Hf3TiO8 [P-43m]; PBEsol (remark: without LO-TO splitting); highest optical phonon frequency at Γ 731 cm^-1
3C-SiC, at 5 gigapascals; PBE; static dielectric constant ε0 10.2 [experiment: SiC (β, F-43m) at ambient pressure: static permittivity 9.72 (300 K)]
NiAuCu₂Sn₄ [P3m1, no. 156]; PBE (remark: without LO-TO splitting); highest optical phonon frequency at Γ 236 cm^-1
PbFCl [F4̄3m, no. 216], in the BaFCl lattice; LDA; lowest zone-center optical phonon frequency (negative if imaginary) -84.98 cm^-1; mean clamped-ion dielectric constant 4.007; zero-frequency electronic refractive index (directional average) 2.002; double refraction (ne − no) 0.000 [experiment: unstrained PbFCl (P4/nmm): refractive index 2.15 (single crystal, at 420 nm)]
ordered CdS₀.₅Se₀.₅ [Pmn2₁, no. 31]; PBEsol; total energy with respect to the Cm-ordered phase -0.952 meV per atom
HfZrNi₂Si₄ [Pm, no. 6], (001) biaxial strain, ε = +1.5%; PBEsol; longest Si–neighbour distance in the first coordination sphere 2.912 Å; out-of-plane strain ε⊥ for the (001) orientation -1.624 %
MnCo₄Ni₃ [P4̄m2, no. 115]; MEAM (force field) (remark: without LO-TO splitting); highest optical phonon frequency at Γ 300 cm^-1
TaMoC₂ [P3̄m1, no. 164]; PBE (remark: without LO-TO splitting); highest optical phonon frequency at Γ 647 cm^-1
Cr₃Fe₃Sn₂ [P6̄m2, no. 187]; vdW-DF-cx (remark: doubtful: it includes the strain energy of another functional's geometry); ΔHf 0.22 eV per atom
HfAgGa₂ [P4/mmm, no. 123], (001) biaxial strain, ε = +1.5%; r2SCAN; out-of-plane strain ε⊥ for the (001) orientation -1.315 %
TlInS₂ [R3̄m, no. 166]; PBE0@PBE; theoretical E_gap 1.89 eV [experiment: TlInS2 (C2/c): band gap 2.2 eV (indirect)]
Fe₃CoMn₂ [P3m1, no. 156]; PET-OMat-S (machine-learned potential); ΔHf 0.04 eV per atom
ordered Mo₀.₅W₀.₅S₂, nanosheet, biaxial strain ε∥ = +6%; PET-MAD-S 1.6+D3(BJ) (machine-learned potential); energy difference ΔE with respect to the unstrained lattice 108.8 meV per atom; average in-plane stress (tensile positive) 8.768 N/m
MgSiN₂ [R3m, no. 160], in the MgGeN₂ lattice; PBEsol; lowest zone-center optical phonon frequency (negative if imaginary) 210.2 cm^-1
AgCd [Pm3̄m, no. 221]; MS2; density of states within about 0.2 eV of the Fermi energy 0.246 states/eV per atom; average Fermi velocity 15.50 10⁵ m/s
Na2TiWO6 [R3], -1% uniaxial strain along [11-20]; SevenNet-l3i5 (machine-learned potential); energy difference ΔE with respect to the unstrained lattice 0.639 meV per atom; longitudinal stress in uniaxial tension (+) or compression (−) -1.768 GPa
1T-HfS2 [P-3m1], -0.8% biaxial strain in the (0001) plane; HSE06@PBE; theoretical E_gap 1.69 eV [experiment: unstrained HfS2 (P-3m1): band gap 1.7 eV]
B3Al2As5 [C2]; HSE06@PBE; theoretical Eg^dir 2.312 eV
NbNi₉Ga₂ [P4/mmm, no. 123]; PET-OMat-S (machine-learned potential); volume 11.7 A^3/atom
V₂O₅ [P1̄, no. 2], (100) biaxial strain, ε = +3%; PET-MAD-S 1.6+D3(BJ) (machine-learned potential); energy difference ΔE with respect to the unstrained lattice 17.28 meV per atom; average in-plane normal stress (+ tensile, − compressive) 7.207 GPa
ordered NiSi₀.₂₅Ge₀.₇₅ [Pm, no. 6], -2.4% equibiaxial strain in (100), other strain components zero; r2SCAN; density of states within about 0.2 eV of the Fermi energy 0.241 states/eV per atom; energy difference ΔE with respect to the unstrained lattice 17.24 meV per atom; average in-plane normal stress (+ tensile, − compressive) -9.305 GPa
ordered GaP₀.₅As₀.₅ [Cm, no. 8], in the In₂PAs lattice; RPBE+D3; theoretical E_gap 0.00 eV [experiment: unstrained GaP0.5As0.5 (alloy, F-43m): band gap 2.05 eV]
germanane (GeH) [P3̄m1, no. 164]; rev-vdW-DF2; compression modulus 21 GPa
PbGe3SSe3 [R3m]; r2SCAN (remark: doubtful: it includes the strain energy of another functional's geometry); ΔHf -0.26 eV per atom